Computed values

LiAgSnN2 (space group P-4m2) by SevenNet-l3i5 (machine-learned potential) (remark: without LO-TO splitting) → top zone-centre optical mode 573 cm-1
Rb1 Sc2 Se4 Tl1 (space group P-6m2, no. 187) by PBEsol → E_f -1.42 eV atom⁻¹
Ru1 Ta5 (space group C2/m, no. 12), (001) biaxial strain, ε = -1.5% by MACE-MPA-0 (machine-learned potential) → strain energy 9.573 meV/atom, mean in-plane stress σ∥ (positive = tensile) -6.018 GPa
C2 Ta1 V2 (space group C2/c, no. 15) by HSE06 → bulk modulus K 247 GPa
SrZn5Te6 (space group C2/m) by PBEsol (remark: doubtful: the gap is so narrow that the bands may be inverted) → me* 0.34 m_0
Ag1 Cu1 Ga3 Ni3 (space group Pmm2, no. 25), at a pressure of 8 GPa by PET-MAD-S 1.6 (machine-learned potential) → atomic volume 12.3 Å³/atom
Li1 Sc1 Te2 (space group Pmma, no. 51) by LDA (remark: doubtful: it includes the strain energy of another functional's geometry) → energy relative to the P-3m1 ordering 59.38 meV/atom
Al1 Si1 Ta1 (space group P2_1/m, no. 11), (010) biaxial strain, ε = -0.75% by r2SCAN → atomic volume 15.3 Å³/atom
gahnite (zinc aluminate) by MN12-SX → computed lowest direct band-gap energy E_dir 5.974 eV
C20H17N3O3 (space group P1), at 1.5 GPa by mTASK (remark: doubtful) → me* 6.67 m_0
Au1 Li2 (space group Immm, no. 71) by MS-PBEl → electronic DOS in a window of about ±0.2 eV centered on the Fermi energy 0.268 states/eV per atom, average band velocity magnitude at EF 8.229 10⁵ m/s
chalcopyrite silver aluminum diselenide by PBEsol → Debye temperature ΘD from the average sound velocity 221.1 K
hexagonal hafnium diboride, uniaxial strain ε = +3% along [0001] by PBEsol → softest optical mode frequency at q = 0 (negative if unstable) 430.0 cm-1
C14H12O8S4 (space group P-1, no. 2), (001) biaxial strain, ε = +1% by rVV10 → orientationally averaged effective hole mass (harmonic average) 2.167 m_0
ilmenite-type LN (space group R-3, no. 148) by HSE06 → a-axis lattice constant 5.195 angstrom, cell length c 14.28 angstrom, mass density 4.415 g/cm^3, mean nearest-neighbor separation 1.931 angstrom, minimum first-shell coordination distance d_min of Nb 1.875 angstrom, largest Nb–ligand distance in the first coordination shell 2.117 angstrom; vs lab value: a = 5.212, c = 14.356 Å (diffraction); LiNbO3 (trigonal, R3c): density = 4.64 g/cm³ (X-ray density)
LaFe2Sn (space group P63/mmc) by PBEsol → atomic volume 20.7 Å³/atom